DFT results

Within PBE, LiNi2P2 (I4/mmm) is found to have a volume of 13 Å3/atom. When LiNi2P2 (I4/mmm) is measured, the volume is 13.04 Å³/atom (diffraction). Within PBE, hexagonal BaVSe3 (P63/mmc) is found to have a volume of 25 Å3/atom. As measured, it has a volume of 24.87 Å³/atom (diffraction). ScBC3 (Pbam) was studied in PBE, where its volume equals 9 Å3/atom. tetragonal VGa (P4/mmm, no. 123) (treated as non-magnetic) was studied in r2SCAN, where its volume equals 14 Å3/atom.